DFT results

Ni2CuSn in Ama2, under biaxial strain of +1% in the (001) plane, other dimensions fixed / PBEsol / DOS within ~0.2 eV of E_F: 0.598 states/eV per atom / E_strained − E_unstrained: 2.937 meV atom⁻¹ / direction-averaged in-plane stress σ_ip (positive for tension): 3.639 GPa
rocksalt NbN / RPBE / DOS within ~0.2 eV of E_F: 0.512 states/eV per atom / isotropic shear modulus μ (Hill approximation): 117.2 GPa / Young's modulus (Voigt–Reuss–Hill average): 310.5 GPa / C11: 607.7 GPa / C12: 138.5 GPa / C44: 70.71 GPa [expt.: shear modulus 165 GPa (Voigt average of elastic constants measured by neutron scattering), Young's modulus 360 GPa (cubic, 298 K), C11 608 GPa (295 K, neutron scattering), C12 134 GPa (295 K, neutron scattering), C44 117 GPa (295 K, neutron scattering)]
Mo2As2O in R-3m, ε_[0001] = +3%, uniaxial / PBEsol / DOS within ~0.2 eV of E_F: 0.745 states/eV per atom / E_strained − E_unstrained: 8.883 meV atom⁻¹ / tension-positive uniaxial stress: 4.612 GPa
FePd6In in P4/mmm, at the lattice parameters of FePd6Au / PBE / DOS within ~0.2 eV of E_F: 0.711 states/eV per atom / spin polarisation near the Fermi level: -18.62 % / largest atomic spin magnetic moment: 3.354 Bohr magnetons
Mg2BiTe2 in P63/mmc / r2SCAN+D3(BJ) / DOS within ~0.2 eV of E_F: 0.800 states/eV per atom
rocksalt HfC in Fm-3m / AM05 / DOS within ~0.2 eV of E_F: 0.144 states/eV per atom / isotropic shear modulus μ (Hill approximation): 195.3 GPa / Young's modulus (Voigt–Reuss–Hill average): 468.0 GPa / C11: 558.6 GPa / C12: 107.9 GPa / C44: 177.6 GPa [expt.: shear modulus 193 GPa (polycrystal, 298 K, C/Hf 0.967, adjusted to zero porosity), Young's modulus 400 GPa (293 K), C11 500 GPa, C12 114 GPa (B1 NaCl, 298 K), C44 180 GPa (B1 NaCl, 298 K)]
FeB-type HfSi in Pnma / PBEsol / DOS within ~0.2 eV of E_F: 0.227 states/eV per atom
MoW in P3m1, at the lattice parameters of TiW / PBE / DOS within ~0.2 eV of E_F: 1.099 states/eV per atom